Calculated properties

## Ti3Cu2 in I4/mmm, at 2 GPa
PET-OMAD-S (machine-learned potential) results
average volume per atom: 14.2 A^3/atom

## Ba4N3F in Pm-3m
r2SCAN results
average volume per atom: 22.4 A^3/atom

## chalcopyrite copper aluminum sulfide in I-42d, no. 122, uniaxially strained by +2% along [001]
PET-MAD-S 1.6 (machine-learned potential) results
average volume per atom: 18.4 A^3/atom
measured: unstrained CuAlS2 (I-42d): volume = 18.38 Å³/atom (diffraction)

## ordered In₀.₆Al₀.₄P₀.₈Sb₀.₂ in R3m, no. 160, (0001) biaxial strain, ε = +3%
GFN1-xTB (tight binding) results
average volume per atom: 25.5 A^3/atom

## Sc3InN4 in Pmmn
PET-OMAD-S (machine-learned potential) results
average volume per atom: 11.5 A^3/atom

## HIrSSe in R3m
MACE-MPA-0 (machine-learned potential) results
average volume per atom: 19.2 A^3/atom

## Nb3In in Pm-3n, +0.5% biaxial strain in the (110) plane
LDA results
average volume per atom: 17.9 A^3/atom
measured: unstrained Nb3In (Pm-3n): volume = 18.64 Å³/atom (diffraction)

## Li2ScAlO4 in I-42m
PBEsol results
average volume per atom: 10.9 A^3/atom

## W in Cccm
PBEsol results
average volume per atom: 16.1 A^3/atom
measured: W (Im-3m): volume = 15.85 Å³/atom (diffraction)

## IrRhZnGa in F-43m
vdW-DF-C09 results
average volume per atom: 13.5 A^3/atom

## ordered Ba₂Si₀.₅Ge₀.₅Te₄ in Pm, no. 6
r2SCAN results
average volume per atom: 38.6 A^3/atom

## La3Zn3Si2Ge in R32
PET-OMAD-S (machine-learned potential) results
average volume per atom: 21.9 A^3/atom

## titanium tin tantalum selenide (TiSnTaSe₆) in P3m1, no. 156, (10-10) biaxial strain, ε = -2%
BEEF-vdW results
average volume per atom: 24.9 A^3/atom

## V-W-Pt compound V₆WPt in I4/mmm, no. 139
PBEsol results
average volume per atom: 13.4 A^3/atom

## ruthenium nickel palladium phosphide (Ru₄NiPd₃P₄) in P-43m, no. 215
r²SCAN+rVV10 results
average volume per atom: 13.9 A^3/atom

## Ti3Fe in Immm
r2SCAN results
average volume per atom: 14.8 A^3/atom